| Crystal | Space group | Theory | Volume per atom [A^3/atom] | experimental value |
|---|---|---|---|---|
| aluminum fluoride (AlF3) | Cmmm, no. 65 | r2SCAN | 12 | AlF3 (R-3c): volume = 10.92 Å³/atom (diffraction) |
| niobium selenide (NbSe2) | P-6m2, no. 187 | vdW-DF-cx | 21 | NbSe2 (R3m): volume = 21.62 Å³/atom (diffraction) |